Simulation summary

| Crystal | Space group | Functional | Cell volume per atom [Å³/atom] | experiment |
|---|---|---|---|---|
| gamma-calcium orthogermanate | - | r2SCAN | 14.4 | volume 14.46 Å³/atom (295 K, diffraction) |
| Ag3PSe4 | Pmn21 | r2SCAN | 24.4 | - |
| GeMoAs23Te24Se23 | P1 | r2SCAN+rVV10 | 29.0 | - |
| Ca7Zn8Os(CO3)16 | R-3 | r2SCAN | 10.5 | - |
| NiPdTe (nickel palladium telluride) | P4/nmm | r2SCAN+rVV10 | 16.6 | - |
| thallium indium diselenide | R-3m | r2SCAN | 27.3 | TlInSe2 (I4/mcm): volume 27.90 Å³/atom (diffraction) |
| CoTiN2 (cobalt titanium nitride) | I-42d | r2SCAN | 11.4 | - |
| ZrPdHg | Pnma | r2SCAN | 18.9 | - |
| Mn2(TeO3)3 | P212121 | r2SCAN | 13.4 | - |
| Au2TeO6 | P21/c | r2SCAN+D4 | 12.1 | - |
| Mn-Fe-Hg compound Mn4Fe6Hg3 | P-4m2 | r2SCAN | 15.2 | - |
| Rb2SrTi2O6 | I4/mmm | r2SCAN | 15.3 | - |
| Bi4Nb10TcTeO36 | P1 | r2SCAN | 12.9 | - |
| magnesium sesquicarbide | Pnnm | r2SCAN | 12.5 | - |
| Fe-Ga compound Fe3Ga2 | R-3m | r2SCAN | 12.7 | - |
| MgGa2GeN4 | I-42m | r2SCAN | 11.6 | - |
| Cu3Ir4O12 | Im-3 | r2SCAN | 10.5 | - |
| KNaBa4As2O | I4/mcm | r2SCAN+rVV10 | 37.3 | - |
| barium orthogermanate | C2/m | r2SCAN | 17.2 | - |
| ScPdB3 (scandium palladium boride) | Cmcm | r2SCAN | 10.0 | - |
| La3RhO7 (lanthanum rhodium oxide) | Cmcm | r2SCAN | 14.4 | - |
| NaMgSbO4 | Pbcn | r2SCAN | 11.8 | - |
| K2BeSiS4 | Fddd | r2SCAN | 24.4 | - |
| Ca-Ga compound Ca3Ga | Pnma | r2SCAN | 33.4 | - |